DFT results

ordered Sn0.5Ge0.5S2, 2D sheet by PBE+D3(BJ) -> E_vac − E_VBM 6.47 eV
ordered W0.5Mo0.5Se2 [Pmmn, #59], 2D sheet, 2-layer-thick film by r2SCAN+D3(BJ) -> cleavage energy 0.47 J/m²
Ni2Si (dinickel silicide) [Fm-3m, #225], (110) face, 9.4 Å slab by r2SCAN -> WF 4.95 eV [lab value: Ni2Si (Pnma): work function 4.94 eV]
Nb2InScS4Se4 [Cm, #8], 2D sheet, 1-layer by PBE+D3(BJ) -> cleavage energy 0.44 J/m²
Ga2InAlSb4 [Pm, #6], Te_Sb (next to 2 Al, 1 Ga and 1 In), 6.25% Te-doped by r2SCAN+D3(BJ) -> computed largest energy gap near the Fermi level 0.249 eV, computed energy separation between the highest filled and lowest empty states 0.000 eV
HfTiO4 [Pmc21], (110) surface, 7.1 Å film by PBEsol -> E_vac − E_VBM 7.60 eV
CsCl (cesium chloride), (110) slab, film thickness ~14 Å by r2SCAN+D4 -> electron affinity χ 0.48 eV
r-boron nitride [R3m, #160], 2D sheet, 1-layer by TPSS -> E_vac − E_VBM 5.79 eV
PtCs2IBr3 [Amm2, #38], Te_I, substituted fraction x = 1/4 by r2SCANh (remark: doubtful) -> computed largest energy gap near the Fermi level 1.103 eV
Ir3LaB2 [P6/mmm, #191], V_B^{×}, calculated in a cell of 36 atoms by PBEsol -> average DOS within approximately ±0.4 eV of the Fermi level 0.408 states/eV per atom
ZnSiN2 (zinc silicon nitride) [P3m1, #156] by PBEsol -> softest optical mode frequency at q = 0 (negative if unstable) 162.7 cm⁻¹
HfTe2 (hafnium ditelluride) [P-3m1, #164] by LDA (remark: doubtful: it includes the strain energy of another functional's geometry) -> ΔEf -0.82 eV atom⁻¹
Ge2N2O [Cmc21, #36] by PBE -> atomic volume 14.3 A^3/atom [lab value: volume 13.68 Å³/atom (diffraction)]
MoTi4N5 [C2/m, #12] by PET-MAD-S 1.6 (machine-learned potential) -> softest optical mode frequency at q = 0 (negative if unstable) -109.7 cm⁻¹
MoRe3O12 [P4/mmm, #123] by WC -> average DOS within approximately ±0.4 eV of the Fermi level 0.200 states/eV per atom
3R-niobium disulphide [R3m, #160], 2D sheet, 2-layer-thick film by LDA (remark: doubtful: the result may have an error that comes from the set-up or the analysis) -> WF 6.36 eV
ordered GaTe0.5Se0.5 [R3m, #160], 2D sheet, 1-layer by LDA (remark: doubtful) -> electron affinity χ 3.98 eV
Al4P2AsSb [R3m, #160], (11-20) face, 6.0 Å slab by r2SCAN+rVV10 -> E_vac − E_VBM 5.35 eV
Sn2Ge6SeS7 [Cm, #8] by rev-vdW-DF2 -> atomic volume 22.1 A^3/atom
Li4NI [R-3m, #166], V_Li^{×} (6-fold site), calculated in a cell of 24 atoms by HSE03 (remark: doubtful) -> computed largest energy gap near the Fermi level 2.067 eV, net magnetic moment of the simulation cell (spin only) 1 μB
Si2CGe [R3m, #160], P_C, substituted fraction x = 1/7 by rSCAN -> average DOS within approximately ±0.4 eV of the Fermi level 0.195 states/eV per atom
ordered W0.5Mo0.5Te2 [Pm, #6], 2D sheet, 1-layer by PBE (remark: doubtful: it includes the strain energy of another functional's geometry) -> ΔEf -0.18 eV atom⁻¹
Ge2Sb2Se5 [P-3m1], sheet, 1 layer by rev-vdW-DF2 -> ⟨dNN⟩ 2.806 Å, thickness t measured between outermost atomic centres 13.43 Å, unit-cell parameter a 4.014 Å
Ni2Fe3 [I4/mmm, #139] by PBE -> ΔEf -0.05 eV atom⁻¹
MoWSSe3 [Cm, #8] by MACE-MPA-0+D3(BJ) (machine-learned potential) -> atomic volume 19.7 A^3/atom
TaNb [Cmmm], (010) surface, 13.9 Å film by PBEsol -> ⟨dNN⟩ 2.784 Å, slab thickness d between the centres of the outermost atoms 11.42 Å, shortest interatomic distance 2.759 Å
Al2O3 [R3m], (11-20) surface, 4.5 Å film by PBEsol -> electron affinity χ 3.55 eV [lab value: Al2O3 (phase not stated): electron affinity 1.92 eV]
ordered InAs0.5Sb0.5 [P3m1, #156], (11-20) face, 6.7 Å slab by PBEsol -> electron affinity χ 4.33 eV
BaTe3 [P-421m], (100) surface, 15.8 Å film by PBEsol -> surface energy γ 0.29 J/m²
GaSc2N3 [P-3m1, #164], (10-10) face, 8.2 Å slab by PET-OMat-S (machine-learned potential) -> surface energy γ 2.48 J/m²
K4Cl3Br [R-3m], Sr substituting for K (next to 6 Cl), under +1% of biaxial strain in the (0001) plane ({111} on the underlying cubic axes), 1 in 16 by PBEsol -> ΔE_sub 0.84 eV
ZnMg5O6 [C2/m, #12] by HSE03 -> computed largest energy gap near the Fermi level 4.995 eV, computed energy separation between the highest filled and lowest empty states 4.995 eV